DFT results

Calculations on trigonal SrCa2Sb2 (P-3m1, No. 164) with PET-OMat-S+D3(BJ) (machine-learned potential) yield a C44 of 26.07 GPa, an isotropic Poisson ratio (VRH) of 0.278, a longitudinal wave velocity of the polycrystalline aggregate of 3.740 km s⁻¹, a shear sound speed (polycrystalline) of 2.075 km s⁻¹ and a Debye temperature from elastic constants of 210.3 K.
With DD-r²SCANH, we obtain for rhombohedral In3AlP4 (R3m, No. 160) a calculated minimum direct energy gap of 2.033 eV. Measurements on In3AlP4 (alloy, P63mc) find a band gap of 2.05 eV (nanostructure, 300 K, cathodoluminescence).
With DFT (PBEsol), we obtain for VTi2SiC4 (P3m1) a lowest q = 0 optical phonon frequency ν_opt (minus sign if imaginary) of 88.79 cm-1.
Calculations on monoclinic Sr2Ga2Al2TeS7 (Cm, No. 8) (ε_[100] = -1.2%, uniaxial) with hybrid DFT (HSE06) yield a calculated minimum direct energy gap of 3.804 eV.
Calculations on cubic FeSi (Pm-3m, No. 221) (biaxially strained by +3% in the (001) plane) with PET-MAD-S 1.6 (machine-learned potential) (remark: without LO-TO splitting) yield a maximum zone-center phonon frequency (no LO-TO splitting) of 312 cm-1. In the lab, unstrained FeSi (cubic B20, P213) shows a highest zone-centre phonon of 436 cm⁻¹ (Raman scattering).
Calculations on rhombohedral K3Cu3P2 (R-3m, No. 166) with DFT-LDA yield a ΔHf of -0.3 eV atom⁻¹.
With BEEF-vdW, we obtain for monoclinic RuAsTe (P21/c, No. 14) (remark: without LO-TO splitting) a maximum zone-center phonon frequency (no LO-TO splitting) of 278 cm-1.
Calculations on orthorhombic In2NAs (Pmc21, No. 26) with WC yield a ΔHf of -0.1 eV atom⁻¹.